| Crystal | Symmetry | Case | Method | Remark | Result | measured |
|---|---|---|---|---|---|---|
| ordered PbS0.2Se0.2Te0.6 | I4mm | uniaxial strain ∥ [001]: -1.6% | HSE06 | - | theoretical band gap 0.86 eV | - |
| SbAlPAs | P3m1 | - | PBEsol | - | volume 26.1 Å³/atom | - |
| SnCuO2 | P4mm | - | LDA+SOC | - | bulk modulus 47 GPa | - |
| Mn5Pd | P-3m1 | - | MACE-MPA-0 (machine-learned potential) | - | formation energy 0.03 eV/atom | - |
| MoMnCN | P-6m2 | strained +3.38% in shear between [0001] and [1-100] | PBEsol | - | density of states within about 0.2 eV of the Fermi level 0.732 states/eV per atom; spin polarisation near the Fermi level 32.75 %; largest spin moment on one atom 1.780 μB; energy relative to the unstrained cell 6.201 meV/atom; shear stress 6.402 GPa | - |
| Al3NPSb | Cm | uniaxial strain ∥ [100]: +1.5% | LDA | - | density of states within about 0.2 eV of the Fermi level 0.177 states/eV per atom; energy relative to the unstrained cell 1.896 meV/atom; uniaxial stress, positive in tension 2.189 GPa | - |
| ordered W0.25Mo0.75S2 | P-6m2 | - | HSE06@PBE | - | theoretical smallest direct gap 2.092 eV | - |
| FeNiO2 | C2/m | - | SCAN | doubtful: it includes the strain energy of another functional's geometry | formation energy -1.27 eV/atom | - |
| GaAsS2Se2 | Pm | - | PBE+D3(BJ) | - | theoretical band gap 0.00 eV | - |
| ZrP2S6 | Fdd2 | +2.4% biaxial strain in the (100) plane | PBEsol | - | lattice constant a 7.666 Å; lattice constant b 11.80 Å; lattice constant c 22.36 Å; density 2.268 g/cm³; mean distance to the nearest neighbour 2.087 Å; shortest distance from Zr to its first shell of neighbours 2.554 Å | - |
| Hf2CN | R-3m | - | PBE | doubtful | formation energy -1.45 eV/atom | - |
| tetragonal LaOCl | P4/nmm | (001)-plane biaxial strain: +3% | AM05 | - | theoretical band gap 4.37 eV | - |
| SnCdO2 | Imma | - | SevenNet-0+D3(BJ) (machine-learned potential) | - | formation energy -1.16 eV/atom | - |
| ZnNiTe2 | R3m | - | MACE-MPA-0 (machine-learned potential) | - | lowest optical phonon at the zone centre (negative if imaginary) 48.00 cm⁻¹ | - |
| CsAsF6 | R-3 | - | r2SCAN+rVV10 | - | theoretical smallest direct gap 6.665 eV | - |
| WGeSi | I4mm | - | PBE | - | formation energy -0.10 eV/atom | - |
| Ga5InP3Sb3 | Cm | - | PET-OMat-S (machine-learned potential) | - | bulk modulus 53 GPa | - |
| SiS2 | P42/nmc | - | PET-MAD-S 1.6+D3(BJ) (machine-learned potential) | without LO-TO splitting | highest zone-center phonon frequency 643 cm-1 | SiS2 (bulk chain structure of edge-sharing tetrahedra, Ibam): highest zone-centre phonon 630 cm⁻¹ (Raman) |
| Mo | Im-3m | at 6 GPa | r2SCAN | - | density of states within about 0.2 eV of the Fermi level 0.570 states/eV per atom; mean Fermi velocity 8.413 10⁵ m/s | - |
| VTiNb2O8 | Cm | (001)-plane biaxial strain: -1.6% | HSE06 | - | theoretical band gap 0.00 eV | - |
| PdPtSe3S | P2_1 | uniaxial strain ∥ [010]: -1.5% | HSE06@PBE | - | theoretical smallest direct gap 1.589 eV | - |
| Ta3Pb3C4Ge2 | P3m1 | - | rev-vdW-DF2 | - | volume 19.7 Å³/atom | - |
| Cd5Zn5S2Te8 | Cm | -1% biaxial strain in the (100) plane | PBEsol | - | energy relative to the unstrained cell 1.582 meV/atom; mean in-plane stress, positive in tension -0.883 GPa | - |
| KNiF3 | P4/mmm | at 1.5 GPa | HSE06 | - | net magnetic moment 0.00 μB/atom | - |
| 6H-ZnS | P6_3mc | - | r2SCAN | - | volume 19.6 Å³/atom | ZnS (16-layer polytype, P63mc): volume 19.78 Å³/atom (diffraction) |
| GaSBr | Pmmn | - | rVV10 | - | formation energy -0.78 eV/atom | - |
| PtTaSe4 | P2/m | - | r2SCAN+rVV10 | - | density of states within about 0.2 eV of the Fermi level 0.538 states/eV per atom | - |
| kesterite-type SnZnCu2Se4 | - | external pressure of 0.5 GPa | PBE | - | volume 23.8 Å³/atom | SnZnCu2Se4 (I-42m) at ambient pressure: volume 22.93 Å³/atom (diffraction) |
| smithsonite (ZnCO3) | R-3c | -3.6% uniaxial strain along [0001] | HSE06@PBE | - | theoretical band gap 5.96 eV | - |
| rock-salt KF | - | (111)-plane biaxial strain: +3.6% | PBE0 | - | theoretical smallest direct gap 8.489 eV | unstrained KF (rock-salt, Fm-3m): band gap 11.0 eV (approximate) |
| stannite ZnCu2GeSe4 | - | external pressure of 6 GPa | PBE | - | change in volume -7.963 % | - |
| Sn2Cu2AgNi3 | Pmm2 | (001)-plane biaxial strain: +1.2% | PET-OMat-S (machine-learned potential) | - | volume 14.5 Å³/atom | - |